DFT results

At the r²SCANh level, Nd4InSbS9 (P43212) shows a lattice constant a of 10.207 Å and a lattice constant c of 27.997 Å. Experiment gives Nd4InSbS9 (P43212) a = 10.072, c = 27.829 Å (293 K, diffraction).
At the optB86b-vdW level, anhydrous lithium hydroxide (P4/nmm, tetragonal) shows a lattice constant a of 3.536 Å and a lattice constant c of 4.268 Å. As measured, LiOH (P4/nmm) has a = 3.55, c = 4.35 Å (tetragonal).
At the LAK level, PbTaSe2 (P-6m2) shows a lattice constant a of 3.530 Å and a lattice constant c of 9.620 Å. In the lab, it shows a = 3.45, c = 9.35 Å (alpha phase, hexagonal, X-ray diffraction).
At the rev-vdW-DF2 level, cubic Laves phase Rh2Y shows a lattice constant a of 7.496 Å. When Rh2Y (Fd-3m) is measured, a = 7.498 Å (diffraction).
At the LAK level, NiLu (Pnma, orthorhombic) shows a lattice constant a of 7.024 Å, a lattice constant b of 4.077 Å and a lattice constant c of 5.411 Å.
At the r²SCAN level, wurtzite InN (P63mc) shows a lattice constant a of 3.553 Å and a lattice constant c of 5.732 Å. In experiments on it, a = 3.533, c = 5.693 Å (300 K).
At the revPBE level, rock-salt titanium(III) nitride shows a lattice constant a of 4.266 Å. As measured, it has a = 4.24 Å (cubic, 298 K).
According to PBE0, α-lithium metaborate has a lattice constant a of 5.677 Å, a lattice constant b of 4.352 Å, a lattice constant c of 6.602 Å and a cell angle β of 110.67 degrees. Experiment gives it a = 5.853, b = 4.346 Å (monoclinic, infinite BO2 chains, single crystal, P2_1/c setting, single-crystal XRD, on the paper's own axes).
According to PBE+U, α-V2O5 (Pmmn) has a lattice constant a of 3.589 Å, a lattice constant b of 11.455 Å and a lattice constant c of 4.924 Å. In experiments on V2O5 (Pmmn), a = 11.493, b = 3.562, c = 4.369 Å (powder X-ray diffraction, on the paper's own axes).
At the HSE06+D3 level, scheelite-type lead molybdenum oxide (remark: D3 may have made this false) shows a lattice constant a of 5.410 Å and a lattice constant c of 11.978 Å. Experimentally, it has a = 5.41, c = 12.08 Å.
According to PBE0, beta-AuTi3 (Pm-3n, cubic) has a lattice constant a of 5.094 Å. When it is measured, a = 5.096 Å (A15, X-ray diffraction).
According to optB86b-vdW, MnP-type nickel monosilicide (Pnma, orthorhombic) has a lattice constant a of 5.166 Å, a lattice constant b of 3.353 Å and a lattice constant c of 5.586 Å. Experimentally, it has a = 5.18, b = 3.34, c = 5.62 Å (diffraction, on the paper's own axes).
According to B3LYP, yttrium tritelluride (Cmcm, orthorhombic) (remark: it relaxed far from the starting structure) has a lattice constant a of 4.420 Å, a lattice constant b of 33.730 Å and a lattice constant c of 4.389 Å.
According to PBE0, L12 Al3Li has a lattice constant a of 4.013 Å. In the lab, it shows a = 4.01 Å (δ' (L1_2), precipitate in Al-Li alloys).
At the rev-vdW-DF2 level, rhombohedral S (R-3) shows a lattice constant a of 10.636 Å and a lattice constant c of 4.192 Å. In experiments on it, a = 10.818, c = 4.28 Å (rhombohedral, S6 rings, 298 K, X-ray diffraction).
According to SCAN, In5RhCe (P4/mmm, tetragonal) has a lattice constant a of 4.659 Å and a lattice constant c of 7.490 Å. In experiments on In5RhCe (P4/mmm), a = 4.638, c = 7.521 Å (tetragonal HoCoGa5-type, single crystal, 1.9 K, single-crystal neutron diffraction).